Simulation summary

RPBE run on NbNO in I41md, under 16 GPa pressure finished: calculated minimum vertical band gap = 1.449 eV; vs observed: NbNO (P21/c): optical gap = 2.1 eV (at an unstated temperature, on a film)
PET-MAD-S 1.6 (machine-learned potential) run on Hg5Cd2Se7 in R3m finished: ΔHf = -0.40 eV per atom
DFT-PBEsol run on Cu3Ca2Ba2HgO8 in P4/mmm, +1.6% strain applied along the [100] axis (remark: doubtful) finished: near-Fermi-level density of states (DOS, window half-width ≈ 0.4 eV) = 0.152 states/eV per atom
revTPSS run on Al7Pt in R-3m finished: near-Fermi-level density of states (DOS, window half-width ≈ 0.2 eV) = 0.364 states/eV per atom
DFT-PBE run on ordered In0.5GaAl0.5O3 in R3 finished: ΔHf = -2.01 eV per atom
WC run on WP in F-43m finished: near-Fermi-level density of states (DOS, window half-width ≈ 0.2 eV) = 1.411 states/eV per atom, average Fermi velocity = 3.372 10⁵ m/s
PET-OMat-S (machine-learned potential) run on Ru6WTa in P4/mmm finished: volume = 14.6 Å³ per atom
DFT-PBE run on CuAsSe2 in R3m (remark: doubtful: it includes the strain energy of another functional's geometry) finished: ΔHf = -0.02 eV per atom; vs observed: CuAsSe2 (phase not stated): formation enthalpy = -0.191 eV/atom (298 K, EMF)
PBE+D3(BJ) run on TaNbS3Se in P3m1, +1.6% biaxial strain in the (0001) plane finished: lattice strain perpendicular to the (0001) planes = -0.740 %
MACE-MPA-0 (machine-learned potential) run on AuInO2 in P4mm (remark: doubtful: it includes the strain energy of another functional's geometry) finished: ΔHf = -0.47 eV per atom
DFT-PBEsol run on GaW3N in Pm-3m, constrained to the Cr3GaN lattice finished: near-Fermi-level density of states (DOS, window half-width ≈ 0.2 eV) = 0.359 states/eV per atom
DFT-PBE run on L12 MnPt3, constrained to the Pt3Zn lattice finished: elastic tensor component C44 = 114.3 GPa, maximum spin magnetic moment on a single atom = 3.809 Bohr magnetons, intraband plasma frequency ωp (isotropic average) = 5.995 eV, ρ0λ averaged over transport directions = 7.638 10⁻¹⁶ Ω m², Poisson's ratio (Hill) = 0.314, isotropic aggregate VP = 4.386 km s⁻¹; vs observed: unstrained MnPt3 (Cu3Au type, Pm-3m): ordered moment = 3.6 μB (for Mn, 77 K, atomically ordered)
DFT-PBE run on Co3N4 in Fd-3m finished: near-Fermi-level density of states (DOS, window half-width ≈ 0.4 eV) = 0.764 states/eV per atom
DFT-PBEsol run on WRuO5 in I4mm, constrained to the SnWO5 lattice finished: near-Fermi-level density of states (DOS, window half-width ≈ 0.2 eV) = 0.355 states/eV per atom, DOS spin polarization near EF = -37.91 %
r²SCANh run on VI2 in P-3m1 finished: net spin moment = 1.00 μ_B/atom
optB86b-vdW run on tetragonal rutile SnO2, under 4 GPa pressure finished: volume = 12.1 Å³ per atom; vs observed: SnO2 (P42/mnm) at ambient pressure: volume = 11.92 Å³/atom (diffraction)
DFT-PBE run on L12 FePd3 finished: K0 = 169 GPa; vs observed: bulk modulus = 188 GPa (atomically ordered cubic (Cu3Au type), single crystal, high-pressure single-crystal neutron diffraction)
DFT (LDA) run on Zn4S3Se in Pm finished: volume = 19.3 Å³ per atom
DFT-PBE run on PdLi2P2O7 in Imma, +0.75% strain applied along the [100] axis finished: volume = 13.1 Å³ per atom; vs observed: unstrained PdLi2P2O7 (Imma): volume = 11.42 Å³/atom (diffraction)
DFT (LDA) run on α-AlRbF4 in P4/mbm finished: volume = 12.9 Å³ per atom; vs observed: volume = 13.84 Å³/atom (diffraction)
rev-vdW-DF2 run on ordered W0.25Mo0.75Te2 in Pmm2, -0.5% strain applied along the [100] axis finished: calculated band gap = 0.74 eV
MACE-MPA-0 (machine-learned potential) run on Sn2Si3C5 in Cm, +2.4% uniaxial strain along [010] finished: volume = 12.8 Å³ per atom
DFT-PBE run on PtCo7Fe2 in P3m1 finished: ΔHf = 0.07 eV per atom
DFT-PBEsol run on Y3LaO6 in Cm, +1.6% strain applied along the [001] axis finished: lattice parameter along the a axis = 13.24 angstrom, cell length b = 3.634 angstrom, c lattice constant = 6.599 angstrom, density = 5.959 g/cm3, mean nearest-neighbour (NN) spacing = 2.258 angstrom, smallest first-neighbour distance of lanthanum = 2.321 angstrom